Simulation summary

Al3CuSc2 in Cm, #8 / HSE / formation energy from the elements -0.5 eV per atom
BaSrAuP in F-43m / PET-MAD-S 1.6 (machine-learned potential) / arithmetic mean of the Voigt and Reuss shear moduli 23.60 GPa / E_VRH 60.19 GPa / elastic stiffness coefficient c11 97.06 GPa / elastic stiffness coefficient c12 18.36 GPa / elastic stiffness coefficient c44 16.55 GPa / ν (Hill average) 0.275
TiW2 in Cmmm, #65 / GGA-PBEsol / room-temperature resistivity 14 μΩ·cm
BeMgSi2P4 in I-4 / r²SCAN / calculated energy gap 1.6 eV
V2Pd in Fd-3m / rSCAN (remark: doubtful: it includes the strain energy of another functional's geometry) / energy relative to the P4/nmm phase 145.6 meV per atom
BP in P-6m2, -3% uniaxial strain along [1-100], other dimensions held / DFT-LDA (remark: without LO-TO splitting) / highest Γ-point phonon frequency 1052 1/cm; vs expt.: unstrained BP (zinc blende, F-43m): highest zone-centre phonon = 794 cm⁻¹ (300 K, Raman scattering)
Al3Co4W in I4/mmm, #139, in the WRu4Al3 lattice / HSE / magnetic moment 0.6 μB per atom
tetragonal zircon VBiO4, under uniaxial strain of +1.6% in the [100] direction / MACE-MPA-0 (machine-learned potential) / minimum optical phonon frequency ω_min at the Γ point (imaginary modes negative) 56.97 1/cm
AgBaO2 in Cmmm, #65 / HSE / cell volume per atom 17 Å^3/atom
ordered Ga0.75Al0.25P0.25As0.75 in Pmm2, #25, +3% equibiaxial strain in (001), other strain components zero / MS2 / calculated Eg (direct) 1.047 eV
TiAs2O6H2 in P-3, #147 / rVV10 / minimum optical phonon frequency ω_min at the Γ point (imaginary modes negative) 100.7 1/cm
chalcopyrite AlCuTe2, under 1 GPa pressure / DD-r²SCANH / calculated Eg (direct) 2.233 eV; vs expt.: AlCuTe2 (chalcopyrite, I-42d) at ambient pressure: band gap = 2.06 eV (300 K)